Calculated properties

When NiAgCu₄ (Cm) is calculated with GGA-PBE, the unit cell dimension a is 8.296 Å, the lattice constant b is 3.694 Å, the lattice constant c is 5.256 Å, the density ρ is 9.130 g/cc, the mean distance to the closest neighbouring atom is 2.558 Å and the β (conventional cell) is 108.2 degrees. When Sn₇ZnO₈ (Cm) (-1% uniaxial strain parallel to [100]) is calculated with rev-vdW-DF2, the unit cell dimension a is 5.170 Å, the lattice constant b is 4.509 Å, the lattice constant c is 23.43 Å, the density ρ is 6.259 g/cc, the mean distance to the closest neighbouring atom is 2.138 Å and the minimum first-shell distance around Sn is 2.140 Å. We ran r²SCAN on Sc₄Mn₇Al (P3̄m1) and found that its unit cell dimension a is 4.858 Å, its lattice constant c is 8.267 Å, its density ρ is 5.811 g/cc, its mean distance to the closest neighbouring atom is 2.552 Å, its minimum first-shell distance around Mn is 2.362 Å and its longest Mn–neighbour distance in the first coordination sphere is 3.023 Å. When Pb₂HfTiO₆ (P4/mmm) (at a pressure of 5 GPa) is calculated with GGA-PBEsol, the unit cell dimension a is 4.000 Å, the lattice constant c is 7.918 Å, the density ρ is 9.656 g/cc, the mean distance to the closest neighbouring atom is 2.120 Å, the minimum first-shell distance around O is 1.898 Å and the longest O–neighbour distance in the first coordination sphere is 2.061 Å. When BaSrLaRuO₆ (R3) (biaxially strained by -1.5% in the (0001) plane) is calculated with GGA-PBE, the unit cell dimension a is 6.016 Å, the lattice constant c is 14.70 Å, the density ρ is 6.065 g/cc, the mean distance to the closest neighbouring atom is 2.138 Å, the minimum first-shell distance around Ba is 2.669 Å and the longest Ba–neighbour distance in the first coordination sphere is 3.062 Å. When NaBaZrBiO₆ (P4/nmm) is calculated with r²SCAN, the unit cell dimension a is 5.887 Å, the lattice constant c is 8.364 Å, the density ρ is 6.376 g/cc, the mean distance to the closest neighbouring atom is 2.238 Å, the minimum first-shell distance around O is 2.011 Å and the longest O–neighbour distance in the first coordination sphere is 2.169 Å. We ran GGA-PBE on Ti₃C₂Si MAX phase (biaxially strained by -1.6% in the (0001) plane) and found that its unit cell dimension a is 3.025 Å, its lattice constant c is 17.90 Å, its density ρ is 4.582 g/cc, its mean distance to the closest neighbouring atom is 2.197 Å, its minimum first-shell distance around Si is 2.699 Å and its longest Si–neighbour distance in the first coordination sphere is 2.699 Å. Experimentally, unstrained Ti3C2Si (P63/mmc) has a = 3.074, c = 17.68 Å (diffraction) and a density of 4.5 g/cm³ (polycrystal, 298 K). We ran LDA on MgCdZn2O4 (P4/mmm) and found that its unit cell dimension a is 3.083 Å, its lattice constant c is 8.663 Å, its density ρ is 6.686 g/cc and its mean distance to the closest neighbouring atom is 2.079 Å. We ran r²SCAN on Ba2YInSe5 (Cmc21) (+0.5% biaxial strain in the (001) plane) and found that its unit cell dimension a is 4.309 Å, its lattice constant b is 19.09 Å, its lattice constant c is 13.36 Å, its density ρ is 5.275 g/cc, its mean distance to the closest neighbouring atom is 2.814 Å and its minimum first-shell distance around Ba is 3.275 Å. Measurements on Ba2YInSe5 (Cmc21) find a = 4.252, b = 18.74, c = 13.271 Å (153 K, diffraction, on the paper's own axes). When La₂ScAlO₆ (P4/mmm) is calculated with GGA-PBEsol, the unit cell dimension a is 5.482 Å, the lattice constant c is 3.942 Å, the density ρ is 6.248 g/cc and the mean distance to the closest neighbouring atom is 2.065 Å. We ran r²SCAN on AuSn2Sb2 (C222) and found that its unit cell dimension a is 6.406 Å, its lattice constant b is 12.40 Å, its lattice constant c is 6.654 Å and its density ρ is 8.518 g/cc. When Ti₃Nb₂Mn₇ (P3̄m1) is calculated with GGA-PBE, the unit cell dimension a is 4.861 Å and the lattice constant c is 7.899 Å.